{"compound": "Mn2As", "space_group": "P4/nmm", "system": "no spin", "method": "DFT (r2SCAN)", "remark": "doubtful: it includes the strain energy of another functional's geometry", "ΔE vs. FM start [meV per Mn atom]": 757.0}
{"compound": "Nb3Cr2N5", "space_group": "#12", "method": "DFT (PBE)", "magnetic moment per atom [μB/atom]": 0.51}
{"compound": "Mo6Cu7", "space_group": "#166", "method": "LDA (VWN)", "density of states within about 0.4 eV of the Fermi energy [states/eV per atom]": 0.826}
{"compound": "RuCu", "space_group": "#187", "method": "DFT (PBE)", "cell volume per atom [Å³/atom]": 13.3}
{"compound": "Sc6Se2Te7", "space_group": "#12", "method": "r2SCAN+D3(BJ)", "remark": "doubtful", "average electron effective mass [m_0]": 0.54}
{"compound": "TiSi2 (titanium disilicide)", "space_group": "#225", "method": "vdW-DF-cx", "remark": "doubtful: the cell is unstable against strain in DFT", "elastic tensor component C11 [GPa]": 1.76, "elastic tensor component C12 [GPa]": 133.0, "elastic tensor component C44 [GPa]": -37.67}
{"compound": "LaMnAu2", "space_group": "P4/mmm", "system": "-1% biaxial strain in the (001) plane", "method": "DFT (PBEsol)", "cell volume per atom [Å³/atom]": 19.9}
{"compound": "Pr2O3 (dipraseodymium trioxide)", "space_group": "#191", "method": "MACE-MPA-0 (machine-learned potential)", "energy relative to the P-3m1 phase [meV/atom]": 164.7}
{"compound": "ZnSe", "space_group": "R3m", "system": "+0.5% biaxial strain in the (0001) plane", "method": "Stillinger-Weber (force field)", "ΔE vs. the undeformed cell [meV/atom]": 0.396, "mean in-plane stress σ∥ (positive = tensile) [GPa]": 0.560}
{"compound": "antifluorite diberyllium carbide", "method": "DFT (r2SCAN)", "lattice parameter a [Å]": 4.321, "D_calc [g/cm^3]": 2.473, "avg. NN distance rNN [Å]": 1.871, "experiment": "a = 4.33 Å (CaF2 type), density = 2.42 g/cm³"}
{"compound": "Zr3NbO8", "space_group": "#47", "method": "DFT (PBEsol)", "cell volume per atom [Å³/atom]": 10.7}
{"compound": "Ba3Ti2SnO9", "space_group": "#65", "system": "-3% biaxial (001) strain at constant perpendicular cell length", "method": "DFT (PBE)", "mean in-plane stress σ∥ (positive = tensile) [GPa]": -13.38}
{"compound": "In3GaAs4", "space_group": "#38", "system": "pressurized to 6 GPa", "method": "DFT (PBE)", "cell volume per atom [Å³/atom]": 25.6}
{"compound": "Mo2C", "space_group": "Pbcn", "method": "DFT (PBE)", "lattice parameter a [Å]": 4.747, "unit cell dimension b [Å]": 6.051, "lattice constant c [Å]": 5.215, "D_calc [g/cm^3]": 9.041, "avg. NN distance rNN [Å]": 2.100, "minimum first-shell distance around Mo [Å]": 2.100, "experiment": "a = 4.731 Å (powder XRD, on the paper's own axes), density = 9.18 g/cm³ (orthorhombic, 298 K)"}
{"compound": "KLiSe2", "space_group": "#194", "method": "GW (G0W0 from PBEsol)", "calculated smallest valence-to-conduction band gap at the same k-point [eV]": 1.954}
{"compound": "Ce3Tl", "space_group": "#221", "method": "DFT (PBEsol)", "cell volume per atom [Å³/atom]": 26.1}
{"compound": "WReSe4", "space_group": "#187", "method": "rev-vdW-DF2", "formation energy from the elements [eV/atom]": -0.31}
{"compound": "CuAlSe2 (copper aluminum selenide)", "space_group": "#38", "method": "WC", "calculated VBM–CBM gap [eV]": 0.00, "experiment": "CuAlSe2 (chalcopyrite, I-42d): band gap = 2.67 eV (298 K)"}
{"compound": "Ca3PCl3 perovskite", "method": "DFT (PBEsol)", "hole effective mass mh* harmonically averaged over directions [m_0]": 0.411}
{"compound": "Mg5In", "space_group": "#189", "system": "under uniaxial strain of +1.5% in the [0001] direction", "method": "DFT (LDA)", "cell volume per atom [Å³/atom]": 22.4}
{"compound": "SnSi2Ge3", "space_group": "#156", "system": "pressurized to 2 GPa", "method": "DFT (PBEsol)", "lattice parameter a [Å]": 4.008, "lattice constant c [Å]": 9.872, "D_calc [g/cm^3]": 4.749, "avg. NN distance rNN [Å]": 2.410, "minimum first-shell distance around Ge [Å]": 2.361, "d_max from Ge to its first coordination shell [Å]": 2.613}
{"compound": "GeSSe", "space_group": "Cc", "system": "-1% uniaxial strain along [001]", "method": "DFT (PBE)", "cell volume per atom [Å³/atom]": 27.3}
{"compound": "ZrSiO4", "space_group": "I41/amd", "system": "-4.5% uniaxial strain along [110]", "method": "DFT (PBE)", "static k value": 13.4, "experiment": "unstrained ZrSiO4 (tetragonal, I41/amd): static permittivity = 12"}
{"compound": "IrCo2Ni", "space_group": "P21/m", "method": "DFT (r2SCAN)", "remark": "doubtful: it includes the strain energy of another functional's geometry", "formation energy from the elements [eV/atom]": 0.02}
{"compound": "Ag2FBr", "space_group": "#38", "system": "pressurized to 8 GPa", "method": "DFT (PBEsol)", "density of states within about 0.2 eV of the Fermi energy [states/eV per atom]": 0.049}
{"compound": "Ti9Nb", "space_group": "P-6m2", "system": "at 20 GPa", "method": "WC", "density of states within about 0.2 eV of the Fermi energy [states/eV per atom]": 1.143}
{"compound": "CoNi4Si10", "space_group": "#12", "system": "+1% (001) biaxial strain", "method": "DFT (PBEsol)", "cell volume per atom [Å³/atom]": 13.0}
{"compound": "Sb2Se2Te", "space_group": "#166", "system": "under uniaxial strain of -1.5% in the [1-100] direction", "method": "PBE+D3(BJ)", "lattice parameter a [Å]": 4.068, "lattice constant c [Å]": 28.73, "D_calc [g/cm^3]": 6.340, "avg. NN distance rNN [Å]": 2.868, "minimum first-shell distance around Te [Å]": 3.129, "d_max from Te to its first coordination shell [Å]": 3.129, "experiment": "unstrained Sb2Se2Te (tetradymite type, R-3m): a = 4.105 Å"}
{"compound": "HfZr4Se10", "space_group": "I4/m", "method": "DFT (PBEsol)", "D_calc [g/cm^3]": 6.435, "avg. NN distance rNN [Å]": 2.763, "lattice parameter a [Å]": 10.28, "lattice constant c [Å]": 6.515, "average nearest-neighbor distance at the 4-coordinate Se site [Å]": 2.819}
{"compound": "Pd2NiZn", "space_group": "#25", "method": "SevenNet-0 (machine-learned potential)", "bulk modulus B [GPa]": 165}
{"compound": "LiPdGa2", "space_group": "Fm-3m", "system": "at 15 GPa", "method": "DFT (PBEsol)", "density of states within about 0.2 eV of the Fermi energy [states/eV per atom]": 0.216, "mean Fermi speed [10⁵ m/s]": 10.70}
{"compound": "FeNiO2", "space_group": "#227", "method": "DFT (LDA)", "remark": "not the ground state; doubtful: it includes the strain energy of another functional's geometry", "energy difference ΔE with respect to the R-3m ordered configuration [meV/atom]": 24.16}